Experiment gives Co2In9K (P6/mmm) at ambient pressure a volume of 23.63 Å³/atom (293 K, diffraction).
Task: estimate the PET-MAD-S 1.6 (machine-learned potential) result for Co2In9K in P6/mmm (at 0.5 GPa).
Answer: volume 23 Å³/atom

Task: estimate the SevenNet-0 (machine-learned potential) result for TiNiCu2Al8 in P422 (remark: doubtful: it relaxed to a cell whose proportions differ from the given one's by over 8%).
Answer: volume 15 Å³/atom

Experimentally, ZrO2 (P42/nmc) at ambient pressure has a volume of 11.13 Å³/atom (diffraction).
Task: estimate the r2SCAN result for tetragonal zirconium oxide (at 7.5 GPa).
Answer: volume 11 Å³/atom

Task: estimate the GFN1-xTB (tight binding) result for AsB4N3 in P3m1.
Answer: volume 8 Å³/atom

Q: What does LDA give for AlGa2P3 in P3m1?
A: The volume is 20 Å³/atom.

Q: What does PET-OMat-S (machine-learned potential) give for GeNi2Si in Pmn21 (-1% isotropic strain within the (001) plane)?
A: The volume is 13 Å³/atom.

Q: What does PBEsol give for Ba2TiSnO6 in Pmm2?
A: The volume is 14 Å³/atom.

Q: What does PET-OMAD-S (machine-learned potential) give for Co4GeSi3 in R3 (at 4.5 GPa)?
A: The volume is 11 Å³/atom.

In experiments on BaTiO3 (P4mm), the volume is 12.81 Å³/atom (298 K, diffraction).
Task: estimate the MACE-MPA-0 (machine-learned potential) result for tetragonal barium titanium oxide in P4mm.
Answer: volume 13 Å³/atom

Task: estimate the PBEsol result for GaAlSb2 in R3m (-3% uniaxial strain along [11-20]).
Answer: volume 29 Å³/atom

Task: estimate the PBE result for CoNi2PtSi4 in Pm (ε_[100] = +1.6%, uniaxial).
Answer: volume 13 Å³/atom

Task: estimate the MACE-MPA-0 (machine-learned potential) result for Ir3Pt in P2/m.
Answer: volume 15 Å³/atom